DFT results

Y3ScIn4 [Im-3m, no. 229], on the lattice of Y3ScAl4 by HSE06 => DOS within ~0.2 eV of EF 0.269 states/eV per atom
hafnium mononitride (HfN) [P63/mmc, no. 194], started as P63/mmc by r2SCAN => DOS within ~0.2 eV of EF 0.252 states/eV per atom, G_Hill 167.2 GPa, VRH-averaged elastic modulus E 417.6 GPa, c11 548.2 GPa, c12 155.7 GPa, c13 125.6 GPa [observed: HfN (Fm-3m): Young's modulus 420 GPa (ceramic, 298 K, stoichiometric, porosity unknown); HfN (rock salt, Fm-3m): shear modulus 174 GPa]
Y4PtAl3 [Pmm2, no. 25], -4.5% biaxial strain in the (010) plane by LDA => DOS within ~0.2 eV of EF 0.877 states/eV per atom
Ru2CoAgAl6 [Amm2, no. 38], at 5 GPa by r2SCAN => DOS within ~0.2 eV of EF 0.347 states/eV per atom
PuNTe [P4/nmm, no. 129] by PBEsol+SOC => DOS within ~0.2 eV of EF 1.696 states/eV per atom, largest atomic spin magnetic moment 3.444 μ_B, magnitude of the largest atomic orbital magnetic moment 1.364 μ_B
Pd3AuSn6 [R-3m, no. 166] by BLYP => DOS within ~0.2 eV of EF 0.334 states/eV per atom
LaYSbBi [R3m, no. 160] by TPSS => DOS within ~0.2 eV of EF 0.153 states/eV per atom, mean Fermi speed 5.876 10⁵ m/s
LuZn2Ga [Cmcm, no. 63] by r2SCAN => DOS within ~0.2 eV of EF 0.251 states/eV per atom
IrSn2 [Fm-3m, no. 225] by PBEsol => DOS within ~0.2 eV of EF 0.452 states/eV per atom, mean Fermi speed 7.379 10⁵ m/s, G_Hill 36.51 GPa, VRH-averaged elastic modulus E 100.0 GPa, c11 183.1 GPa, c12 101.4 GPa
TiCrAs2 [Pmc21, no. 26] by HSE06 => DOS within ~0.2 eV of EF 0.309 states/eV per atom, spin polarization near EF 12.27 %, largest atomic spin magnetic moment 3.260 μ_B
MnFe2Pb3 [Cmmm, no. 65] by r2SCAN => DOS within ~0.2 eV of EF 0.686 states/eV per atom, spin polarization near EF -51.56 %, largest atomic spin magnetic moment 3.874 μ_B
AuAg2Te2 [C2/m, no. 12], +2.4% biaxial strain in the (010) plane, other dimensions held by mBEEF => DOS within ~0.2 eV of EF 0.248 states/eV per atom
PtTa2S4Se2 [C2/m, no. 12] by TM => DOS within ~0.2 eV of EF 0.146 states/eV per atom
Hf4AgIn3 [I4/mmm, no. 139], +3% biaxial strain in the (100) plane by mBEEF => DOS within ~0.2 eV of EF 0.748 states/eV per atom
Co3Rh5 [P4/mmm] by GAM => DOS within ~0.2 eV of EF 1.217 states/eV per atom, spin polarization near EF -53.73 %, largest atomic spin magnetic moment 2.155 μ_B
bcc iron [Im-3m, no. 229] by PBEsol => DOS within ~0.2 eV of EF 0.954 states/eV per atom, mean Fermi speed 4.169 10⁵ m/s, spin polarization near EF 43.90 %, largest atomic spin magnetic moment 2.071 μ_B, magnetocrystalline anisotropy per atom (positive favours an easy axis over an easy plane) 0.000 meV/atom, magnetocrystalline anisotropy energy per unit volume (positive values favor an easy axis) 0.000 MJ/m³ [observed: ordered moment 2.2 μB (for Fe, neutron scattering), magnetic anisotropy constant 0.048 MJ/m³ (bcc, 300 K)]